Computed values

1. Ag$_{6}$Al$_{5}$Ti (Cmmm, #65), under biaxial strain of +1.5% in the (001) plane: SOGGA average DOS within approximately ±0.4 eV of the Fermi level 0.457 states/eV per atom
2. BaO$_{2}$Sr (P$\bar{6}$m2, #187), uniaxial [11$\bar{2}$0] strain of +1%: HSE06@PBE calculated band-gap energy 4.29 eV
3. Co4PtRh3 (R3m): PBEsol+DMFT largest long-lived d-shell local moment in the paramagnetic state 0.980 μ_B, largest unscreened (instantaneous) d-shell local moment 1.692 μ_B, quasi-particle mass in units of the bare band mass 2.091
4. TiMoN (I41md), -1% uniaxial strain along [110]: r²SCAN average DOS within approximately ±0.2 eV of the Fermi level 0.697 states/eV per atom, E$_{strain}$ 1.104 meV atom⁻¹, σ$_{uniaxial}$ (tensile > 0) -2.920 GPa
5. AlCo$_{7}$MoTa$_{3}$ (P3m1, #156): PBEsol E$_{form}$ -0.26 eV per atom
6. Hg$_{3}$Mn$_{3}$S$_{4}$Te$_{2}$ (P3m1, #156): PBEsol E$_{form}$ -0.17 eV per atom
7. Al$_{2}$LaO$_{6}$Sc (P4/mmm, #123), at 6 gigapascals: HSE06 calculated band-gap energy 3.50 eV
8. TaTe$_{8}$V$_{2}$W (Imm2, #44): r2SCAN+rVV10 (remark: doubtful: it includes the strain energy of another functional's geometry) E$_{form}$ -0.30 eV per atom
9. Rb$_{2}$S$_{4}$SeTe (P1, #1), uniaxial [001] strain of -2.4%: r2SCAN+D3(BJ)-ATM atomic volume 30.4 Å³ per atom
10. Mo$_{3}$S$_{7}$SeV (P3m1, #156), in the VSn$_{3}$S$_{7}$Se lattice: TM average DOS within approximately ±0.4 eV of the Fermi level 0.876 states/eV per atom, degree of spin polarisation around E$_{F}$ 59.59 %, largest local spin magnetic moment μ$_{spin}$ 1.825 μ_B
11. montroydite (HgO): r2SCAN+D4 calculated band-gap energy 1.39 eV; vs measured: band gap 1.9 eV (powder)
12. Mo (Fd-3m): HSE12 average DOS within approximately ±0.2 eV of the Fermi level 0.661 states/eV per atom